Computed values

Tl3PS4 in Pnma, geometry optimized at the r²SCAN+rVV10 level | GLLB-SC | computed bandgap energy: 3.31 eV; vs experiment: band gap = 2.2 eV (from P K emission and absorption edges, error 0.3 eV, X-ray emission and absorption)
LuN in Fm-3m | r2SCAN0 | computed bandgap energy: 1.80 eV; vs experiment: band gap = 1.55 eV (rock-salt)
CsDyCdSe3 in Cmcm, on the r2SCAN+rVV10 structure | G0W0 from PBE (remark: 4f levels left out) | computed bandgap energy: 3.42 eV; vs experiment: band gap = 2.57 eV (single crystal, (010) face)
Na6Si3OS8 in P21/c, on the r2SCAN structure | r2SCAN0 | computed bandgap energy: 5.63 eV; vs experiment: Na6Si3OS8 (monoclinic): band gap = 3.57 eV
tetragonal rutile SnO2 | HSE | computed bandgap energy: 2.94 eV; vs experiment: band gap = 3.54 eV
AgCs2F4 in Cmce | HSE | computed bandgap energy: 2.68 eV; vs experiment: AgCs2F4 (phase not stated): optical gap = 2.2 eV (optical absorption)
zinc-blende HgTe | SCAN | computed bandgap energy: 0.00 eV; vs experiment: band gap = 0.0 eV (300 K)
Sn2RbBr5 in I4/mcm, geometry optimized at the r²SCAN+rVV10 level | HSE | computed bandgap energy: 3.03 eV; vs experiment: band gap = 3.08 eV (powder, diffuse reflectance)